optB88-vdW gives CS2 in P42/mnm (remark: doubtful) a directional harmonic mean hole mass ⟨1/m_h*⟩⁻¹ of 1.058 m0.

DFT-HSE06 predicts that VRuGa in P63/mmc has a calculated band-gap energy of 0.0 eV.

DFT-PBEsol predicts that V3WS6 in R3 (on the lattice of Nb3WS6) has a net magnetization of 0.3 μB per atom.

TASK gives C4F6 in R-3m a calculated band-gap energy of 7.2 eV.

PBEsol+U gives Cd2CuC10N4O8H14Cl4 in P-1 a maximum local spin moment of 0.757 μB.

PET-OMat-S (machine-learned potential) predicts that Au4CuIn5 in P3m1 has a lowest zone-centre optic mode frequency (negative when imaginary) of 16.92 cm^-1.

WC predicts that C15 TaV2 has a volume of 15 A^3/atom. In the lab, it shows a volume of 15.29 Å³/atom (diffraction).

MACE-MPA-0 (machine-learned potential) predicts that MnCo3 in P4/mmm has a volume of 12 A^3/atom.